r2SCAN+rVV10 with HSE06 band edges gives a GaS/MgAl2Se4 heterobilayer (remark: this method failed a lab check: barrier for holes) a valence band offset (MgAl2Se4 relative to GaS) of 1.42 eV.
r²SCAN gives B2 HfCo a formation enthalpy of -0.41 eV per atom. Experimentally, it has a formation enthalpy of -95 kJ/mol (experimental value quoted from Guo and Kleppa).
r2SCAN+rVV10 with HSE06 band edges predicts that the Al(100)/phosphorene monolayer contact (remark: this method failed a lab check: a barrier's change between two contacts, against spectra) has an Ec − EF at the interface of 0.468 eV and an EF − Ev at the interface of 1.05 eV.
r2SCAN+rVV10 predicts that Cu(001) on WO3(001) (monoclinic tungsten trioxide structure) (remark: this method failed a lab check: a work of adhesion's change between two substrates) has a work of interfacial separation per unit area of 0.900 J/m^2, a metal–substrate work of adhesion Wa (not exceeding 2σ_metal) of 0.897 J/m^2 and a θc of 124 deg.
r2SCAN+rVV10 with HSE06 band edges gives Y2Si2O7(110) covered by Ag(111) an Ec − EF at the interface of 2.74 eV.
r2SCAN+rVV10 with HSE06 band edges predicts that a GeO2(110) (P4_2/mnm)/InGaAs2(100) (P-4m2) [zincblende (110)] junction has a valence band offset (GeO2 relative to InGaAs2) of -2.98 eV and a conduction band offset (GeO2 relative to InGaAs2) of 0.213 eV.
r2SCAN+rVV10 predicts that Re(0001) (P6_3/mmc)/ZnGeO3(0001) (R-3) has a smallest cross-interface atomic separation of 2.48 angstrom and an interfacial dipole energy of 1.42 eV.
r2SCAN+rVV10 gives Cu2CdSiTe4(103) (I-42m)/AlSb(110) (F-43m), fit 2 an interface separation energy of 0.568 J/m^2, a smallest cross-interface atomic separation of 2.52 angstrom and an interfacial dipole energy of 0.202 eV.
r2SCAN+rVV10 gives ZnS(10-10) (P6_3mc) [4H polytype]/Ba3P4(110) (Fdd2) an interface separation energy of 0.777 J/m^2, a smallest cross-interface atomic separation of 2.30 angstrom and an interfacial dipole energy of 1.90 eV.
r2SCAN+rVV10 predicts that Fm-3m Pd(100) on I-42m Cu2ZnGeSe4(001) (remark: this method failed a lab check: work of separation) has an interface separation energy of 1.70 J/m^2.
r2SCAN+rVV10 predicts that Fm-3m TiN(100) on Pm-3m Na3OCl(100), fit 2 has a smallest cross-interface atomic separation of 1.93 angstrom and an interfacial dipole energy of 1.15 eV.
r²SCAN predicts that YMgIn2 (I-42m) has a mass of Mg taken up in step 1 relative to initial sample mass of 106.3 %.
r2SCAN+rVV10 gives Ru(0001) (P6_3/mmc)/Hf(0001) (P6_3/mmc) an interface separation energy of 5.50 J/m^2, a smallest cross-interface atomic separation of 2.53 angstrom and a contact potential of 0.417 eV.
HSE06 + SOC gives the In0.125Al0.1875Ga0.6875As0.5625P0.4375/In0.25Al0.75P heterojunction grown on In0.25Al0.75P(110) a conduction band offset (In0.25Al0.75P relative to In0.125Al0.1875Ga0.6875As0.5625P0.4375) of -0.364 eV, a valence band offset (In0.125Al0.1875Ga0.6875As0.5625P0.4375 relative to In0.25Al0.75P) of 0.674 eV, a theoretical bandgap of In0.125Al0.1875Ga0.6875As0.5625P0.4375 of 1.90 eV and a theoretical bandgap of In0.25Al0.75P of 2.21 eV.
r2SCAN+rVV10 gives P63/mmc Cd(0001) on R-3m RbLaSe2(10-14), fit 2 a smallest cross-interface atomic separation of 2.79 angstrom and an interfacial dipole energy of 0.793 eV.
G₀W₀@r2SCAN gives orthorhombic CaBi2Ta2O9 (start: r²SCAN) a smallest direct quasiparticle gap from G0W0 on top of r2SCAN of 4.74 eV and a difference between the direct and fundamental band gaps (G0W0 from r2SCAN) of 0.03 eV.